DD-PBE0 predicts that KN3 [R-3m] has a computed smallest direct gap of 8.054 eV. GGA-PBEsol predicts that aluminum nitride (AlN) (+1% uniaxial strain along [0001], other dimensions held) (remark: without LO-TO splitting) has a highest zone-center phonon frequency of 703 cm-1. In the lab, AlN (F-43m) shows a highest zone-centre phonon of 646 cm⁻¹ (film, infrared spectroscopic ellipsometry). GGA-PBEsol gives Mg5S4Se [R3m] an elastic constant C13 of 37.54 GPa, an elastic constant C33 of 91.38 GPa, an elastic constant C44 of 14.78 GPa, a Poisson's ratio (Hill average) of 0.358, a longitudinal speed of sound in a polycrystal of 5.786 km/s and a transverse speed of sound in a polycrystal of 2.724 km/s. GGA-PBEsol gives WNi [Cmcm] a density of states within about 0.2 eV of the Fermi level of 0.741 states/eV per atom, a Drude plasma energy (mean over directions) of 5.613 eV and a resistivity times mean free path, ρλ (mean over directions) of 7.945 10⁻¹⁶ Ω m². WC predicts that Cu4O3 [I41/amd] has a net magnetic moment of 0.1 μB/atom. HSE gives GaAl2P2As [P3m1] a computed smallest direct gap of 2.535 eV. GGA-PBEsol predicts that AgBi2AsS2 [I-4m2] (at 1 GPa) (remark: without LO-TO splitting) has a highest zone-center phonon frequency of 253 cm-1. r²SCAN gives AlLaAgIn [F-43m] a formation energy of -0.3 eV/atom.